First-principles data

| Crystal | Space group | Case | Method | Remark | Result | observed |
|---|---|---|---|---|---|---|
| PdAg3 | I4/mmm | (100) surface, 10.3 Å film | DFT (r2SCAN) | - | surface energy 1.18 J/m2 | - |
| AgCu2Al3 | C2 | - | optB88-vdW | - | density of states within about 0.2 eV of the Fermi level 0.306 states/eV per atom | - |
| hexagonal iron monogermanide | P6/mmm, no. 191 | neutral Ge vacancy (V_{Ge}) (site 2 of 2), 36-site supercell | DFT (PBE) | - | density of states within about 0.4 eV of the Fermi level 0.762 states/eV per atom; spin polarisation near the Fermi level -43.37 %; net spin moment of the cell 26.06 μB; largest spin moment on one atom 1.557 μB | - |
| Al₆N₄AsP | Cm, no. 8 | - | DFT (PBE) | - | mean distance from P to its 4 nearest neighbours 2.332 Å; mean distance from As to its 4 nearest neighbours 2.390 Å | - |
| NbVO5 | Cc | neutral Nb vacancy, 28-atom cell | PBE+U | doubtful | net spin moment of the cell 5 μB; largest spin moment on one atom 1.435 μB | - |
| gallium monophosphide | - | film with its surfaces parallel to the (110) planes, ≈12-Å-thick layer | DFT (PBE) | - | ionization energy 5.32 eV | - |
| CoPd3Ge2Si2 | Pm | - | DFT (PBE) | - | density 8.026 g/cm³; mean distance to the nearest neighbour 2.405 Å; lattice constant a 5.624 Å; lattice constant b 3.448 Å; lattice constant c 6.184 Å; β of the conventional cell 90.26 ° | - |
| CNH6F | R3m | sheet, 3 layers | DFT (LDA) | doubtful | electron affinity 7.21 eV | - |
| (100) orthorhombic strontium zirconium trioxide surface | Pnma, no. 62 | slab thickness = 8.7 Å | TPSS | - | calculated smallest direct gap 3.698 eV | - |
| (110) bcc elemental tantalum surface | - | slab thickness = 7.0 Å | DFT (LDA) | - | density of states within about 0.2 eV of the Fermi level 1.290 states/eV per atom | - |
| rammelsbergite (nickel diarsenide) | - | (100) facet, slab thickness = 7.0 Å | DFT (LDA) | - | calculated band gap 0.00 eV | bulk NiAs2 (β, rammelsbergite, marcasite type, Pnnm): band gap 0.05 eV (ceramic, approximate thermal gap from 400-500 K data, sintered sample, resistivity versus temperature) |
| (001) β-cobalt metal surface | - | slab thickness = 3.5 Å | CHGNet 0.3.0 (machine-learned potential) | - | surface energy 1.64 J/m2 | Co (Fm-3m): mean surface energy 2.282 J/m² (high temperature, near melting point) |
| ordered HfSe₁.₅S₁.₅ | Pm, no. 6 | two-dimensional (2D) nanosheet, 2-layer slab | PBE+D3(BJ) | - | mean distance to the nearest neighbour 2.450 Å; height between the outermost atoms 15.18 Å; mean spacing of the layers 9.043 Å | - |
| Hf₃ZrSeS₇ | - | two-dimensional (2D) nanosheet | rev-vdW-DF2 | - | energy of formation -1.66 eV/atom | - |
| HfWO4 | Pmn21 | (100) surface, 4.5 Å film | DFT (PBE) | - | electron affinity 2.71 eV | - |
| ZnCdNi₄O₈ | F4̄3m, no. 216 | - | PBEsol+U | doubtful: it includes the strain energy of another functional's geometry | energy of mixing from ZnNi2O4 and CdNi2O4 in the Fd-3m structure 20.30 meV/atom | - |
| (010) ordered Hf₀.₅Zr₀.₅O₂ surface | Pc, no. 7 | slab thickness = 5.0 Å | HSE06@PBE | - | calculated smallest direct gap 5.315 eV | - |
| ordered Mg₀.₅Zn₀.₅O | Amm2, no. 38 | neutral O vacancy (V_{O}) (site 6 of 6), supercell size: 24 atoms, reference: pure elements | PBE+D3 | doubtful: it includes the strain energy of another functional's geometry | defect formation energy 6.24 eV | - |
| SnAsSe₃ | R3̄, no. 148 | two-dimensional (2D) nanosheet, 2-layer slab | HSE06@PBE | - | calculated band gap 0.80 eV | - |
| (0001) tin(IV) oxide surface | P3₂21, no. 154 | slab thickness = 8.3 Å | DFT (PBEsol) | - | ionization energy 7.38 eV | SnO2 (rutile, P42/mnm): ionisation energy 8.5 eV |
| dicobalt boride | I4/mcm, no. 140 | - | MACE-MPA-0 (machine-learned potential) | - | energy of formation -0.26 eV/atom | - |
| YCI | C2/m, no. 12 | neutral C self-interstitial (Cᵢ), 24-site supercell | PBE+D3(BJ) | - | density of states within about 0.4 eV of the Fermi level 0.163 states/eV per atom | - |
| Ga₃Al₂InSb₆ | Cm, no. 8 | - | MACE-MPA-0 (machine-learned potential) | - | energy of formation 0.04 eV/atom | - |
| (001) sodium thallide surface | Fd3̄m, no. 227 | slab thickness = 15.0 Å | DFT (PBE) | - | work function 2.57 eV | - |